r2SCAN run on orthorhombic Ag8SiS6 (remark: it relaxed far from the starting structure) finished: formation enthalpy = -0.29 eV/atom
B3LYP run on rhombohedral Bi2Se3 in R-3m (remark: it relaxed far from the starting structure) finished: calculated smallest valence-to-conduction band separation at the same k-point = 2.14 eV; vs lab value: band gap 0.3 eV (rhombohedral, single crystal)
LDA run on FeV2O4 in Fd-3m finished: lattice parameter a = 8.132 Å; vs lab value: a = 8.485 Å (cubic)
r2SCAN0 run on LuCd4O(BO3)3 in Cm, on the r2SCAN structure finished: calculated smallest valence-to-conduction band separation at the same k-point = 4.97 eV
r2SCANh run on defect chalcopyrite mercury gallium sulfide finished: calculated smallest valence-to-conduction band separation at the same k-point = 2.68 eV; vs lab value: smallest direct gap 2.84 eV (thiogallate, 300 K, optical)
r2SCAN run on monoclinic zinc tungsten oxide, on the r2SCAN+D4 structure finished: optical dielectric constant = 4.93
PBE+D3 run on hP12-tungsten diboride finished: elastic tensor component C33 = 710 GPa, elastic tensor component C44 = 243 GPa, elastic tensor component C66 = 234 GPa
PET-OMat, harmonic, on a structure that the potential relaxed and DFT didn't run on α-gallium monotelluride (remark: without LO-TO splitting) finished: maximum zone-center phonon frequency (no LO-TO splitting) = 268 cm^-1; vs lab value: highest zone-centre phonon 284 cm⁻¹ (Raman scattering)
PBE run on indium monoiodide in Cmcm, no. 63 finished: lattice parameter a = 4.872 Å, length of lattice vector b = 13.048 Å, unit cell dimension c = 4.930 Å; vs lab value: a = 4.763, b = 12.781, c = 4.909 Å (diffraction, on the paper's own axes)
rev-vdW-DF2 run on orthorhombic zinc silicon nitride in Pna21, no. 33 finished: calculated smallest valence-to-conduction band separation at the same k-point = 3.58 eV
HSE06+D3 run on CsCl-type YAu finished: cell volume per atom = 21.9 Å³ per atom; vs lab value: volume 22.54 Å³/atom (diffraction)
BLYP run on rock salt europium monotelluride finished: magnetization M = 3.50 μ_B/atom
vdW-DF2 run on Ti2Ga in P63/mmc, no. 194 finished: lattice parameter a = 4.608 Å, unit cell dimension c = 5.547 Å; vs lab value: a = 4.51, c = 5.5 Å (Ni2In type, approximate composition, X-ray diffraction)
PBE0 run on spinel-type potassium mercuricyanide finished: cell volume per atom = 24.5 Å³ per atom; vs lab value: volume 23.61 Å³/atom (diffraction)
LDA run on Na2Ga2GeS6 in Fdd2, no. 43 finished: lattice parameter a = 12.454 Å, length of lattice vector b = 22.133 Å, unit cell dimension c = 7.079 Å; vs lab value: a = 12.405, b = 22.73, c = 7.274 Å (293 K, diffraction, on the paper's own axes)
LDA run on cubic Laves phase ZrCo2 finished: cell volume per atom = 12.8 Å³ per atom; vs lab value: volume 13.89 Å³/atom (diffraction)
PBE0 run on rock-salt YbS in Fm-3m (remark: without LO-TO splitting) finished: maximum zone-center phonon frequency (no LO-TO splitting) = 185 cm^-1; vs lab value: zone-centre TO phonon 203 cm⁻¹ (77 K, IR)
DD-RSH-CAM with spin-orbit coupling run on defect chalcopyrite HgIn2Te4, on the r2SCAN+rVV10 structure finished: calculated smallest valence-to-conduction band separation at the same k-point = 1.19 eV; vs lab value: band gap 0.86 eV (defect chalcopyrite (uncertain), 298 K)
HSE06 run on B2 TiCo finished: magnetization M = 0.45 μ_B/atom
RPBE run on sodium β-alumina (NaAl11O17) finished: compression modulus = 143 GPa; vs lab value: bulk modulus 150 GPa (β-Al2O3)
revTPSS run on 1T-VSe2 in P-3m1 finished: magnetization M = 0.23 μ_B/atom
HSEsol run on Ga2Sn2S5 in Pna21, no. 33 finished: calculated bandgap energy = 2.13 eV; vs lab value: Ga2Sn2S5 (orthorhombic): band gap 2.02 eV
AM05 run on CrB-type PrNi finished: cell volume per atom = 21.4 Å³ per atom; vs lab value: volume 22.06 Å³/atom (diffraction)
PBE+D3 run on cobalt thiophosphate in C2/m, no. 12 finished: formation enthalpy = -0.29 eV/atom
HSEsol run on MnNb2O6 in Pbcn finished: optical dielectric constant = 4.90
HSEsol run on boron subphosphide in R-3m, no. 166 finished: θ_D = 1403 K; vs lab value: Debye temperature 1160 K (boron carbide type, from elastic constants, sound velocities)
rev-vdW-DF2 run on macedonite (lead(II) titanate) finished: lattice parameter a = 3.877 Å, unit cell dimension c = 4.332 Å; vs lab value: a = 3.905, c = 4.152 Å (tetragonal, 298 K)
HSE06 run on K2Mn(SO4)2·2H2O in P-1, no. 2 finished: lattice parameter a = 6.608 Å, length of lattice vector b = 7.483 Å, unit cell dimension c = 10.749 Å, unit-cell parameter α = 72.69 degrees, crystallographic angle β = 73.80 degrees, lattice angle γ = 68.98 degrees
PBE+D3 run on rhodium triantimonide in Im-3, no. 204 finished: elastic tensor component C33 = 189 GPa, elastic tensor component C44 = 47.4 GPa, elastic tensor component C66 = 47.4 GPa
vdW-DF2 run on Sc5Sn3 in P63/mcm, no. 193 finished: lattice parameter a = 8.579 Å, unit cell dimension c = 6.218 Å; vs lab value: a = 8.35, c = 6.055 Å (diffraction)
vdW-DF-cx run on SmBiW2O9 in Pnma, no. 62 finished: cell volume per atom = 14.1 Å³ per atom; vs lab value: volume 14.09 Å³/atom (293 K, diffraction)
B3LYP run on orthorhombic GeS in Pnma finished: calculated bandgap energy = 2.60 eV; vs lab value: band gap 1.65 eV (orthorhombic, direct)